Calculated properties

Compound  Space group  Theory  Result  experimental value
Pr2Te4O11  C2/c, monoclinic  rVV10  lattice constant a 12.881 Å; lattice constant b 5.314 Å; lattice constant c 16.511 Å; cell angle β 106.51 degrees  -
Sr2CaWO6  P2_1/c, monoclinic  SCAN  volume 14 Å³ per atom  volume = 13.84 Å³/atom (293 K, diffraction)